DFT results

PBE gives anti-rutile dititanium nitride a V/N of 12.4 Å^3/atom. In experiments on it, the volume is 12.37 Å³/atom (diffraction).
PET-OMAD-S (machine-learned potential) gives rock-salt SnSe (Fm-3m) a V/N of 26.3 Å^3/atom. Experimentally, it has a volume of 27.27 Å³/atom (diffraction).
LDA predicts that Na₄IF₃ (Pm3̄m, No. 221) has a V/N of 18.5 Å^3/atom.
PW91 gives B1 magnesium selenide (under 4.5 GPa pressure) a V/N of 19.6 Å^3/atom.
PET-OMAD-S (machine-learned potential) gives calcium chloride (Fm3̄m, No. 225) a V/N of 24.2 Å^3/atom. In experiments on CaCl2 (Pnnm), the volume is 28.09 Å³/atom (diffraction).
WC gives lithium oxide (Fm3̄m, No. 225) a V/N of 8.3 Å^3/atom. When it is measured, the volume is 8.23 Å³/atom (diffraction).
r2SCAN+D3(BJ) gives RbN3 (P4/mmm) a V/N of 19.0 Å^3/atom.
r2SCAN predicts that cuprite cuprous oxide (under 10 GPa pressure) has a V/N of 12.0 Å^3/atom. As measured, Cu2O (Pn-3m) at ambient pressure has a volume of 12.96 Å³/atom (diffraction).
PBEsol gives Ga₃NP₂ (I4̄m2, No. 119) (+1.5% (001) biaxial strain) a V/N of 17.0 Å^3/atom.
PET-OMat-S (machine-learned potential) predicts that AlB2-type zirconium diboride has a V/N of 10.3 Å^3/atom. As measured, it has a volume of 10.18 Å³/atom (diffraction).
PBEsol gives bcc sodium a V/N of 36.3 Å^3/atom. Experimentally, Na (Im-3m) has a volume of 37.71 Å³/atom (5 K, diffraction).
PBEsol gives L12 PtCu₃ (+0.75% (111) biaxial strain) a V/N of 12.4 Å^3/atom.
r2SCAN gives hcp magnesium a V/N of 22.6 Å^3/atom. In the lab, Mg (P63/mmc) shows a volume of 23.24 Å³/atom (diffraction).
r2SCAN gives SrRh₂P₂ (I4/mmm, No. 139) a V/N of 18.4 Å^3/atom.
LDA gives rock-salt sodium bromide (Fm3̄m, No. 225) (-0.5% (110) biaxial strain) a V/N of 24.5 Å^3/atom. Measurements on unstrained NaBr (Fm-3m) find a volume of 26.65 Å³/atom (305 K, diffraction).
EAM (force field) gives AgAl (P63/mmc) (remark: doubtful: it relaxed to a cell whose proportions differ from the given one's by over 8%) a V/N of 16.8 Å^3/atom. Experiment gives AgAl (R-3m) a volume of 17.18 Å³/atom (diffraction).
PBE predicts that CdHg3S4 (P-43m) has a V/N of 27.1 Å^3/atom.
PET-OMat-S (machine-learned potential) gives nickeline (NiAs) (P63/mmc) (+1% biaxial strain in the (0001) plane) a V/N of 14.5 Å^3/atom. Experiment gives unstrained NiAs (P63/mmc) a volume of 14.07 Å³/atom (diffraction).
PET-OMat-S (machine-learned potential) gives HfTiC (R3m) a V/N of 14.8 Å^3/atom.
PBE predicts that TaNb₂ (I4/mmm, No. 139) has a V/N of 18.1 Å^3/atom.
PBEsol predicts that L1₁-ordered PtCu (under 3 GPa pressure) has a V/N of 13.2 Å^3/atom.
EAM (force field) gives W₂Ta (I4/mmm, No. 139) a V/N of 16.4 Å^3/atom.
PBEsol predicts that InGaN₂ (R3̄m, No. 166) has a V/N of 10.9 Å^3/atom.
PBEsol predicts that AuCu3-type ScIn₃ has a V/N of 22.1 Å^3/atom. Experimentally, ScIn3 (Pm-3m) has a volume of 22.18 Å³/atom (diffraction).
EAM (force field) predicts that D022 titanium trialuminide (remark: doubtful: it relaxed to a cell whose proportions differ from the given one's by over 8%) has a V/N of 17.1 Å^3/atom.
PET-OMat-S (machine-learned potential) predicts that Al₂TaRu₃ (P4/mmm, No. 123) has a V/N of 14.5 Å^3/atom.
PET-MAD-S 1.6 (machine-learned potential) predicts that Ni3Si (Pm-3m) (-0.8% uniaxial strain along [111]) has a V/N of 10.4 Å^3/atom.
CHGNet 0.3.0 (machine-learned potential) gives cesium silver antimony chloride double perovskite a V/N of 31.8 Å^3/atom. In the lab, it shows a volume of 30.32 Å³/atom (213 K, diffraction).
SCAN gives In4SbP3 (P-43m) a V/N of 27.6 Å^3/atom.
LDA gives Ga₂AlSb₃ (I4̄m2, No. 119) a V/N of 27.9 Å^3/atom.
PBE gives fluorite-type PtAl2 (Fm-3m) a V/N of 17.5 Å^3/atom. When PtAl2 (Fm-3m) is measured, the volume is 17.20 Å³/atom (diffraction).
r2SCAN predicts that rock-salt scandium nitride (under 6 GPa pressure) has a V/N of 11.1 Å^3/atom. Experiment gives ScN (Fm-3m) at ambient pressure a volume of 11.39 Å³/atom (diffraction).